{"compound": "tetragonal zirconia", "system": "under 8 GPa", "method": "LDA", "me* [m₀]": 0.72}
{"compound": "TaW2Mo3C6", "space_group": "P3m1", "method": "r²SCAN", "a-axis length [angstrom]": 2.934, "cell length c [angstrom]": 17.04, "crystallographic density Dx [g/cc]": 11.88, "average distance from each atom to its closest neighbor [angstrom]": 2.196, "shortest Ta nearest-neighbour distance [angstrom]": 2.265, "largest Ta–ligand distance in the first coordination shell [angstrom]": 2.267}
{"compound": "HfZrSn2Se8", "system": "sheet, -2.4% uniaxial strain along a shortest lattice vector", "method": "PET-OMat-S (machine-learned potential)", "energy difference ΔE with respect to the unstrained lattice [meV/atom]": 4.385, "uniaxial membrane stress (negative in compression) [N/m]": -1.427}
{"compound": "AlGaIn2O6", "space_group": "Cm, no. 8", "method": "GGA-PBE", "a-axis length [angstrom]": 12.73, "b-axis length [angstrom]": 3.221, "cell length c [angstrom]": 6.076, "crystallographic density Dx [g/cc]": 5.736, "average distance from each atom to its closest neighbor [angstrom]": 1.940, "conventional unit-cell parameter β [°]": 101.0}
{"compound": "GaRuBi2O6", "space_group": "P4/mmm, no. 123", "system": "under 8 GPa", "method": "r²SCAN", "magnetic moment [μB/atom]": 0.13}
{"compound": "cadmium chloride (CdCl2)", "system": "isolated sheet, uniaxial strain of +3% in the sheet plane, transverse to the shortest primitive vector, no Poisson relaxation", "method": "HSE", "calculated Eg [eV]": 5.21}
{"compound": "rutile titanium dioxide", "space_group": "P4_2/mnm, no. 136", "method": "LDA", "static k value": 178.4, "observed": "static permittivity = 114 (rutile, pigment)"}
{"compound": "ZrSi3O8", "space_group": "C2/m, no. 12", "method": "HSE06@PBE", "calculated Eg [eV]": 5.20}
{"compound": "SnSiN2O", "space_group": "Cc, no. 9", "method": "SevenNet-0+D3(BJ) (machine-learned potential)", "formation energy [eV atom⁻¹]": -1.02}
{"compound": "VTiO4", "space_group": "I-4m2, no. 119", "system": "+6.75% [110]/[001] shear strain", "method": "LDA", "magnetic moment [μB/atom]": 0.15}
{"compound": "3C-germanium carbide", "method": "r²SCAN", "remark": "without LO-TO splitting", "highest phonon wavenumber at q = 0 (without LO–TO splitting) [cm⁻¹]": 672}
{"compound": "HfGeSi4N8", "space_group": "Pm, no. 6", "method": "SevenNet-l3i5+D3(BJ) (machine-learned potential)", "V/N [Å3/atom]": 11.8}
{"compound": "ε-cobalt monosilicide", "system": "uniaxially strained by -1.5% along [110]", "method": "GFN1-xTB (tight binding)", "energy difference ΔE with respect to the unstrained lattice [meV/atom]": 1.621, "uniaxial stress (tension positive) [GPa]": -3.036}
{"compound": "YRu3Si2", "space_group": "P6/mmm", "method": "revTPSS", "DOS within ~0.2 eV of EF [states/eV per atom]": 0.903}
{"compound": "PbAg2GeS4", "space_group": "C2/m, no. 12", "system": "in the Na2PbGeS4 lattice", "method": "GGA-PBE", "average distance from each atom to its closest neighbor [angstrom]": 2.724, "⟨d⟩ from the Ag site to its 6 NNs [angstrom]": 2.850}
{"compound": "Sc2Ga5InN8", "space_group": "P-42m, no. 111", "method": "HSE", "calculated min. direct gap [eV]": 3.265}
{"compound": "InSc3N4", "space_group": "Pm-3m, no. 221", "method": "GGA-PBE", "V/N [Å3/atom]": 11.9}
{"compound": "NbZr2HfO8", "space_group": "Amm2, no. 38", "method": "GGA-PBE", "V/N [Å3/atom]": 11.3}
{"compound": "cesium silver antimony chloride (Cs2AgSbCl6)", "space_group": "I4/mmm, no. 139", "method": "GGA-PBEsol", "a-axis length [angstrom]": 7.474, "cell length c [angstrom]": 10.56, "crystallographic density Dx [g/cc]": 3.987, "average distance from each atom to its closest neighbor [angstrom]": 2.858}
{"compound": "galena (lead sulfide)", "space_group": "Fm-3m, no. 225", "system": "uniaxially strained by +2.4% along [001]", "method": "revPBE", "remark": "doubtful: the differences between the cells may be largely numerical noise or rounding; without LO-TO splitting", "highest phonon wavenumber at q = 0 (without LO–TO splitting) [cm⁻¹]": 55, "observed": "unstrained PbS (Fm-3m): highest zone-centre phonon = 65.04 cm⁻¹ (300 K, zone-centre TO phonon)"}
{"compound": "AuNi4Co2Fe", "space_group": "Pmm2, no. 25", "method": "MACE-MPA-0 (machine-learned potential)", "formation energy [eV atom⁻¹]": 0.05}
{"compound": "AlB2N2As", "space_group": "Cm, no. 8", "method": "LDA", "mh* (harmonic average over directions) [m₀]": 1.012}
{"compound": "tin disulfide (SnS2)", "space_group": "Fd-3m, no. 227", "method": "PET-MAD-S 1.6+D3(BJ) (machine-learned potential)", "total-energy difference E − E_P63mc [meV/atom]": -1.29}
{"compound": "W2S3Te", "space_group": "P3m1, no. 156", "method": "LDA", "calculated Eg [eV]": 0.47}
{"compound": "AlIn5N6", "space_group": "R3, no. 146", "method": "LDA", "remark": "doubtful: the gap is so narrow that the bands may be inverted", "mh* (harmonic average over directions) [m₀]": 0.152}
{"compound": "LaSO", "space_group": "Cmce, no. 64", "method": "HSE06@PBE", "calculated Eg [eV]": 2.55, "observed": "band gap = 2.56 eV (powder, diffuse reflectance)"}
{"compound": "Al2SbAs", "space_group": "R3m", "system": "-2.4% biaxial strain in the (0001) plane", "method": "GGA-PBE", "out-of-plane strain ε⊥ for the (0001) orientation [%]": 1.238}
{"compound": "AlGa2N3", "space_group": "P3m1, no. 156", "system": "under 12 GPa", "method": "GGA-PBE", "a-axis length [angstrom]": 3.127, "cell length c [angstrom]": 15.21, "crystallographic density Dx [g/cc]": 5.377, "average distance from each atom to its closest neighbor [angstrom]": 1.899, "shortest Ga nearest-neighbour distance [angstrom]": 1.916, "largest Ga–ligand distance in the first coordination shell [angstrom]": 1.944}
{"compound": "Zn2CdO3", "space_group": "Cm, no. 8", "system": "uniaxially strained by -1% along [010]", "method": "PET-OMat-S (machine-learned potential)", "V/N [Å3/atom]": 13.8}
{"compound": "Al2PAs", "space_group": "P3m1, no. 156", "system": "uniaxially strained by +1% along [0001]", "method": "LDA", "lowest zone-centre optic mode frequency (negative when imaginary) [cm⁻¹]": 50.63, "average high-frequency dielectric constant": 8.889}
{"compound": "Al2InPAs2", "space_group": "I-4m2, no. 119", "method": "GGA-PBE", "mh* (harmonic average over directions) [m₀]": 0.205}
{"compound": "Nb2TiZr3N6", "space_group": "Pm, no. 6", "method": "PET-OMAD-S (machine-learned potential)", "bulk modulus B [GPa]": 255}